Calculated properties

VRhSb in F-43m, at 5 GPa / PBEsol+DMFT / largest screened d-shell local moment in the paramagnetic phase: 1.153 μB / largest equal-time local magnetic moment of any d shell: 2.195 μB / quasiparticle mass enhancement: 2.053
trigonal TaO<sub>2</sub> in #164 / r2SCAN+D3(BJ) / atomic volume: 12.5 Å3/atom; vs expt.: TaO2 (I41/a): volume = 11.31 Å³/atom (diffraction)